DFT results

Formula, Space group, Case, Functional, Remark, Result, experiment
hexagonal InAgGd, P-62m, -, PBEsol, -, lattice constant a 7.674 Å; lattice constant c 4.044 Å; density 9.178 g/cm³; mean distance to the nearest neighbour 2.925 Å; mean distance from Gd to its 11 nearest neighbours 3.239 Å, -
orthorhombic CoEuO3, Pnma, -, PBEsol, -, lattice constant a 5.288 Å; lattice constant b 7.447 Å; lattice constant c 5.247 Å; density 8.322 g/cm³; mean distance to the nearest neighbour 1.986 Å; shortest distance between two atoms 1.904 Å, "a = 5.372, b = 7.479, c = 5.257 Å (295 K, powder XRD, on the paper's own axes)"
monoclinic K2H6CoP2O8, C2/m, "S incorporated on the O sublattice (2-fold site), 1-in-16 replacement", HSE06, -, lattice constant a 12.82 Å; lattice constant b 5.458 Å; lattice constant c 7.582 Å; mean distance from the doped site to its 2 nearest neighbours 1.640 Å; change in volume per atom 4.579 %, -
SrCrF5, C2/c, -, r²SCAN, -, lattice constant a 9.296 Å; lattice constant b 6.715 Å; lattice constant c 7.713 Å, -
monoclinic Al3Ga4Ag, C2/m, -, r²SCAN, -, lattice constant a 20.48 Å; lattice constant b 2.793 Å; lattice constant c 4.899 Å; density 5.558 g/cm³; mean distance to the nearest neighbour 2.711 Å; β of the conventional cell 94.05 °, -
monoclinic MoWTaSe6, Cm, -, r2SCAN+D3(BJ), -, lattice constant a 12.94 Å; lattice constant b 3.357 Å; lattice constant c 10.07 Å; density 8.273 g/cm³; mean distance to the nearest neighbour 2.537 Å; β of the conventional cell 120.9 °, -
D019 Ir3Mo, -, "Pb incorporated on the Mo sublattice, 1-in-6 replacement", r²SCAN, -, lattice constant a 5.538 Å; lattice constant c 4.440 Å; mean distance from the doped site to its 12 nearest neighbours 2.819 Å; change in volume per atom 1.971 %, -
orthorhombic V2CaO5, Pmmn, "Nb incorporated on the vanadium sublattice, with 12.5% niobium", r²SCAN, not the ground state, lattice constant a 3.588 Å; lattice constant b 11.44 Å; lattice constant c 4.957 Å; mean distance from the doped site to its nearest neighbour 1.779 Å; change in volume per atom 1.721 %, -
trigonal Mo2WTaC4, P3m1, -, r²SCAN, -, lattice constant a 2.945 Å; lattice constant c 11.37 Å, -
monoclinic ordered MoVS2.5Se1.5, Pm, -, r2SCAN+D3(BJ), -, lattice constant a 5.584 Å; lattice constant b 3.219 Å; lattice constant c 12.28 Å, -
Au5Cu4Ge, P4/mmm, -, r²SCAN, -, lattice constant a 3.101 Å; lattice constant c 15.84 Å; density 14.29 g/cm³; mean distance to the nearest neighbour 2.684 Å; shortest distance between two atoms 2.654 Å, -
tetragonal AuPd9Mg2, P4/mmm, "Ni incorporated on the Au sublattice, 1-in-4 replacement", r²SCAN, -, lattice constant a 3.923 Å; lattice constant c 11.83 Å; mean distance from the doped site to its 12 nearest neighbours 2.745 Å; change in volume per atom -0.720 %, -